DFT results

Calculations on LaZnGa₃(001) (space group #11) (11.4 Å thick film) with HISS yield a workfunction of 4.59 eV.
With r2SCAN+rVV10, we obtain for Mo substituting for Cr in CrPd2Au (space group P4/mmm) (1 in 8) a DOS near EF (about ±0.4 eV) of 0.743 states/eV per atom, a spin polarization near EF of 66.01 %, a net spin magnetisation per cell of 26.82 μ_B and a largest single-site spin moment (m_max) of 3.728 μ_B.
With r2SCAN, we obtain for TiNi₂Cu (space group #123) a ΔEf of -0.28 eV/atom.
With r2SCAN, we obtain for ordered AlP₀.₆As₀.₂Sb₀.₂ (space group #160) a theoretical energy band gap of 0.41 eV.
Calculations on TaMo2BC (space group Pmc21) with rSCAN (remark: doubtful: it includes the strain energy of another functional's geometry) yield a ΔEf of -0.12 eV/atom.
With HSE06, we obtain for LaRhAl₁₁ (space group #2) a DOS near EF (about ±0.4 eV) of 0.323 states/eV per atom.
Calculations on the (111) surface of Sr2Ca6Ir (space group Fm-3m) (19.5 Å film) with HSE06 (remark: doubtful) yield a DOS near EF (about ±0.2 eV) of 0.634 states/eV per atom.
Calculations on a neutral titanium antisite on the vanadium site in TiVO₃ (space group #155) (40-atom supercell, elemental reference states) with HSE06 (remark: doubtful: it includes the strain energy of another functional's geometry) yield a formation energy E_f of -0.20 eV.
With EAM (force field), we obtain for CoPt3Cu8Al2 (space group Pm) a shear modulus (VRH average) of 34.84 GPa, an isotropic Young's modulus in the Voigt–Reuss–Hill (VRH) scheme of 95.96 GPa, a highest Γ-point phonon frequency of the simulation cell of 361.4 cm^-1, a ΔH_mix relative to Pt₂Cu₄Al (R3m) and Co₂Cu₄Al (R3m) of -11.37 meV atom⁻¹, a ν_VRH of 0.377 and a longitudinal sound velocity vl (polycrystalline) of 4.027 km/s.
Calculations on Ti₂V₂GaS₈(110) (space group #44) (9.7 Å thick film) with r2SCAN yield a specific surface energy of 0.37 J m-2.
With PBEsol, we obtain for a neutral copper antisite on the indium site in CuIn₄AlO₈ (space group #216) (28 atoms per supercell) a DOS near EF (about ±0.4 eV) of 0.310 states/eV per atom, a spin polarization near EF of -52.59 %, a net spin magnetisation per cell of 2.048 μ_B and a largest single-site spin moment (m_max) of 0.535 μ_B.
With LDA, we obtain for a neutral Se-on-Br antisite in a sheet of PtSe2Br2 (20-atom cell) a net spin magnetisation per cell of 1 μ_B and a largest single-site spin moment (m_max) of 0.395 μ_B.
With MACE-MPA-0 (machine-learned potential), we obtain for ordered Mg₀.₅Cd₀.₂₅Zn₀.₂₅Se (space group #8) a frequency of the lowest Γ-point optical mode (negative values denote imaginary frequencies) of 39.50 cm^-1.
Calculations on ordered Nb₃Sn₀.₅Ge₀.₅C (space group #38) with PET-OMat-S (machine-learned potential) yield a compression modulus of 179 GPa.
Calculations on Au₅Cu₃(110) (space group #123) (10.0 Å thick film) with HSE06 yield a theoretical energy band gap of 0.00 eV.
With SevenNet-0 (machine-learned potential), we obtain for Rb2AsOF5 (space group I4mm) an elastic stiffness coefficient c44 of 7.56 GPa, a ν_VRH of 0.291, a longitudinal sound velocity vl (polycrystalline) of 2.650 km/s, a vt (polycrystal) of 1.438 km/s and an elastic Debye temperature θD of 180.2 K.
With r2SCAN, we obtain for neutral hydrogen at an interstitial site in Nb₁₀Ga₃Sn₃ (space group #1) (32-atom supercell, elemental reference states) a formation energy E_f of -0.34 eV.
With HSE03, we obtain for ruthenium substituting for cobalt (site 2 of 10) in Co₁₀NiCu (space group #156) (doped with 3.33% ruthenium) (remark: doubtful: the cells may be in different spin or electronic states, so their differences needn't come from the stated change) a DOS near EF (about ±0.4 eV) of 0.419 states/eV per atom, a spin polarization near EF of -47.14 %, a net spin magnetisation per cell of 56.83 μ_B and a largest single-site spin moment (m_max) of 2.033 μ_B.
Calculations on CoFe(110) (space group #221) (5.9 Å thick film) with HSE06 (remark: doubtful: it includes the strain energy of another functional's geometry) yield a specific surface energy of 2.65 J m-2.
With WC, we obtain for B2 FeAl a DOS near EF (about ±0.4 eV) of 1.135 states/eV per atom, a spin polarization near EF of -64.73 % and a largest single-site spin moment (m_max) of 0.741 μ_B. In experiments on it, the ordered moment is 0 μB (for Fe).
With SevenNet-l3i5 (machine-learned potential), we obtain for Hf4Zr3Ti (space group Pmn21) a ΔEf of 0.01 eV/atom.
With LAK, we obtain for HfZr₂Se₆ (space group #162) a theoretical largest energy gap near the Fermi level of 0.794 eV and a theoretical HOMO-LUMO energy gap ΔEHL of 0.794 eV.
With PBEsol, we obtain for H₂MnPO₅ (space group #15) (remark: not the ground state) a largest single-site spin moment (m_max) of 3.318 μ_B.
Calculations on TiVC (space group #119) with LDA yield a DOS near EF (about ±0.4 eV) of 0.639 states/eV per atom.